Simulation summary

Formula, Space group, System, experiment, Theory, Remark, Result
ZnSiN2, P3m1, "(11-20) surface, 7.6 Å film", -, PBEsol+D3(BJ), -, ionization potential 5.24 eV
monoclinic indium(II) selenide, C2/m, "nanosheet, 4 layers", "InSe (layered, R3m): electron affinity = 4.45 eV (few layers)", PBE+D3, -, electron affinity 4.15 eV
alpha-gallia, R-3c, "Zr substituting for Ga (ZrGa), 12.5% Zr", -, r²SCAN, -, lattice constant a 5.109 Å; lattice constant c 13.77 Å; mean distance from the doped site to its 6 nearest neighbours 2.125 Å; change in volume per atom 6.761 %
K2GeAs2, C2/c, "Se substituting for As, 1 in 12", -, r²SCAN, -, net spin moment of the cell 1 μB
cuprite dicopper oxide, -, "(111) surface plane, 7.3 Å film", "ionisation energy = 5.62 eV (cuprite, simple cubic, (111) face, 300 K, photoemission with 6 eV laser light)", r²SCAN, -, ionization potential 4.87 eV
Si2N2O, Cmc21, "Ga substituting for Si, 1 in 12", -, GGA-PBEsol, doubtful, net spin moment of the cell 0.261 μB; largest spin moment on one atom 0.030 μB
hexagonal Ta5NbN6, P-6, "neutral Ta vacancy (VTa) (site 2 of 4), 36-atom cell, from the pure elements", -, PET-MAD-S 1.6 (machine-learned potential), -, defect formation energy 3.50 eV
rhombohedral Ge3Si, R3m, "(11-20) surface plane, 9.9 Å film, hydrogen-capped", -, DFT-LDA, -, electron affinity 3.69 eV
cubic La4Ag8MgIn3, Pm-3m, -, -, PET-MAD-S 1.6 (machine-learned potential), -, elastic Debye temperature 117.9 K
rhombohedral GaInO3, R-3, "(0001) surface plane, 14.1 Å film", -, GGA-PBE, -, electron affinity 4.51 eV
hexagonal NaSnP, P63mc, "(11-20) surface plane, 7.7 Å film", -, DFT-LDA, -, electron affinity 2.90 eV
monoclinic PbZrSe2S, Cm, -, -, GGA-PBE, -, calculated band gap 0.00 eV
Sc2PtLi, Fm-3m, -, -, MACE-MPA-0 (machine-learned potential), -, energy of formation -0.73 eV per atom
titanium(IV) oxide, -, "(110)-cut slab, about 13 Å thick, with Se for the outermost O", -, DFT-LDA, doubtful, density of states within about 0.2 eV of the Fermi level 0.238 states/eV per atom
Cs2PbCdBr2Cl4, P4/mmm, -, -, GGA-PBE, -, mean electron mass 0.36 electron masses
hexagonal silicon(IV) oxide, P6222, -, SiO2 (α-tridymite): formation enthalpy = -909.06 kJ/mol (298 K), r²SCAN+D3(BJ), doubtful: it includes the strain energy of another functional's geometry, energy of formation -2.93 eV per atom